Calculations on Sr4ZrPb3O12 (#2) ((010) in-plane biaxial strain of -0.8%) with HSE yield a computed direct band gap of 2.358 eV.
Calculations on ZnGa2ZrN4 (#82) with r²SCAN yield a computed direct band gap of 3.210 eV.
Calculations on Mg2ScTaO6 (#146) ((0001) in-plane biaxial strain of +0.75%) with HSEsol yield a computed direct band gap of 6.122 eV.
With GGA-PBEsol, we obtain for LaPbSbO6 (#149) a computed direct band gap of 2.318 eV.
Calculations on Ti2PtNiGe2 (#115) with N12-SX yield a computed direct band gap of 1.065 eV.
Calculations on As4S5 (P21/m) (at 4 GPa) with HSE06+D3(BJ) yield a computed direct band gap of 2.375 eV.
With HSE, we obtain for MgCu2SiSSe3 (#8) a computed direct band gap of 2.237 eV.
With GGA-PBEsol, we obtain for K2GaYO4 (#10) a computed direct band gap of 2.537 eV.
With HSE06+D3(BJ), we obtain for GeBiTe2Se (C2) (-1% biaxial strain in the (001) plane) a computed direct band gap of 0.512 eV, an elastic strain energy of 1.497 meV/atom and an average of the two in-plane principal stresses (tension taken as positive) of -0.808 GPa.
With BEEF-vdW, we obtain for Mg2AgAlSe4 (#121) ((001) in-plane biaxial strain of +1.6%) a computed direct band gap of 1.835 eV.
With DD-RSH-CAM, we obtain for BaAl2O4 (#40) ((001) biaxial strain, ε_∥ = +2%, ε_⊥ = 0) a computed direct band gap of 7.668 eV. Measurements on unstrained BaAl2O4 (P63) find a band gap of 5.8 eV (approximate).
With HSE, we obtain for BaSrAg2As2 (P-3m1) a computed direct band gap of 0.518 eV.
With HSE, we obtain for Ga3Al2As5 (Imm2) a computed direct band gap of 1.921 eV. Experimentally, Al0.40Ga0.60As (alloy, F-43m) has a band gap of 1.92 eV (film, 296 K, band-edge photoluminescence peak energy, composition by AES).
Calculations on MgCdZn3Se5 (#160) with GGA-PBEsol yield a computed direct band gap of 1.034 eV.
With B3PW91, we obtain for β-HfMo2O8 (#15) ((001) in-plane biaxial strain of +1%) a computed direct band gap of 4.745 eV.
With HSE06+D3, we obtain for CuAlTe2 (#6) (1 GPa) (remark: doubtful) a computed direct band gap of 1.377 eV. When CuAlTe2 (I-42d) at ambient pressure is measured, the band gap is 2.06 eV (approximate).
With GGA-PBEsol, we obtain for KBeSb (P63/mmc) a computed direct band gap of 1.132 eV.
With HSE06+D3, we obtain for BiNO2F6 (#65) (1.5 GPa) a computed direct band gap of 5.271 eV.
Calculations on Ba2SrH3O3Br3 (#146) (uniaxial [11-20] strain of +2%, laterally clamped) with GGA-PBEsol yield a computed direct band gap of 4.031 eV.
Calculations on ZrGeO4 (I41/amd) (+1% biaxial strain in the (001) plane, other dimensions held) with HSE yield a computed direct band gap of 6.206 eV.
With r2SCAN+rVV10+SOC, we obtain for MgCd2Hg2Se5 (#119) (-1.2% uniaxial strain parallel to [110]) a computed direct band gap of 0.366 eV.
Calculations on KLiMgTe2 (#156) with SCAN0 yield a computed direct band gap of 3.641 eV.
Calculations on MgSnO2 (#107) ((100) in-plane biaxial strain of +0.5%) with B3LYP yield a computed direct band gap of 3.568 eV.
With mBJ, we obtain for Mg6GeO8 (#225) ((001) in-plane biaxial strain of -4.5%) a computed direct band gap of 6.925 eV.
Calculations on ScSbO4 (Cmmm) with HSE yield a computed direct band gap of 3.383 eV.
With AK13, we obtain for Ca4PbTe5 (#139) (2 GPa) a computed direct band gap of 1.810 eV.
Calculations on Pb3Zn2Se2Te3 (#160) with r²SCAN yield a computed direct band gap of 0.646 eV.
Calculations on CsRb3AuICl2 (Pm) with CAM-B3LYP yield a computed direct band gap of 6.282 eV.
Calculations on ZnCdSSe (#8) (0.5 GPa) with r²SCAN yield a computed direct band gap of 1.607 eV. As measured, Cd0.5Zn0.5S0.5Se0.5 (wurtzite, P63mc) has a band gap of 2.45 eV (film, 300 K, optical transmission).
Calculations on Cs2CaCd2Se4 (#12) ((010) in-plane biaxial strain of -3%) with HSE yield a computed direct band gap of 2.381 eV.
With GW (G₀W₀@r2SCAN), we obtain for MgCdTeS (#6) (shear strain of +3.6% between the [001] and [010] directions) a computed direct band gap of 2.232 eV.
With EV93, we obtain for BaBe2As2 (I4/mmm) a computed direct band gap of 0.466 eV.